DFT results

crystal & symmetry & case & functional & atomic volume [A^3/atom] & experiment \\
\hline
PbSnTe2 & P4/m & - & r²SCAN+rVV10 & 36.1 & - \\
hexagonal AgYO2 & P6_3/mmc, hexagonal & - & r²SCAN & 16.5 & - \\
hexagonal Mg2BN2Cl & P-6m2, hexagonal & - & r²SCAN+rVV10 & 14.8 & Mg2BN2Cl (Pbca): volume = 14.26 Å³/atom (diffraction) \\
VRu2 & Pnma & - & r²SCAN & 13.4 & - \\
MnCoPtSn & F-43m & - & r²SCAN & 15.3 & - \\
cubic Ag2Te (disilver telluride) & I4_132, cubic & - & r²SCAN+rVV10 & 23.3 & Ag2Te (P21/c): volume = 22.61 Å³/atom (diffraction) \\
Mo2SnB2 & I-4m2 & - & r²SCAN & 13.3 & - \\
Zn3SnO2F6 & P2/m & - & r²SCAN+rVV10 & 11.6 & - \\
TaNbAuN & Cmcm & - & r²SCAN & 14.2 & - \\
Ag15AuHg3In5 & C2/m & - & r²SCAN & 18.9 & - \\
tetragonal SnMg2SiAs4 & I-4, tetragonal & - & r²SCAN+rVV10 & 25.2 & - \\
RhIrCu2 & P4/nmm & - & r²SCAN & 12.7 & - \\
Sn2Nb2O7 & P1 & - & r²SCAN+rVV10 & 14.2 & - \\
Sc5Hg2B8 & P-3m1 & - & r²SCAN & 12.4 & - \\
Sr2SF2 & P-3m1 & - & r²SCAN+rVV10 & 20.4 & - \\
tetragonal BeZn2MgTe4 & I-42m, tetragonal & - & r²SCAN+rVV10 & 27.8 & - \\
triclinic V7TiHf3BaO24 & P1, triclinic & - & HSE & 14.4 & - \\
příbramite (CuSbSe2) & Pnma & - & r²SCAN & 24.1 & - \\
tetragonal ZrHf4N4 & I4/m, tetragonal & - & r²SCAN & 13.0 & - \\
orthorhombic K2SiO3 (potassium metasilicate) & Cmcm, orthorhombic & nonmagnetic calculation & r²SCAN & 16.5 & K2SiO3 (P21/c): volume = 16.80 Å³/atom (diffraction) \\
hexagonal Ba3BO3P & P6_3/mmc, hexagonal & - & r²SCAN & 22.4 & volume = 22.13 Å³/atom (diffraction) \\
orthorhombic NdScO3 (neodymium scandium oxide) & Pnma, orthorhombic & - & r²SCAN & 13.0 & volume = 12.91 Å³/atom (diffraction) \\
La3AlO6 & Cmc21 & - & HSE & 15.5 & - \\
orthorhombic Ni2FeB & Pnma, orthorhombic & - & r²SCAN & 9.5 & - \\
Ba2YF7 & C2/c & - & r²SCAN & 15.1 & - \\
SrN2 & I4/mmm & - & r²SCAN & 15.4 & - \\
orthorhombic Ga4AsPS3 & Pca2_1, orthorhombic & - & r²SCAN+rVV10 & 21.8 & - \\
GeIrO4 & Pmma & - & r²SCAN & 10.0 & - \\
wurtzite-derived zinc silicon nitride & - & - & r²SCAN & 10.3 & - \\
monoclinic Ni3Li2O2F4 & C2/m, monoclinic & - & r²SCAN+U & 9.8 & - \\
trigonal Pt8Sb & P-3m1, trigonal & - & r²SCAN & 15.8 & - \\
orthorhombic Y10Ge5Sb & Amm2, orthorhombic & - & r²SCAN & 25.6 & - \\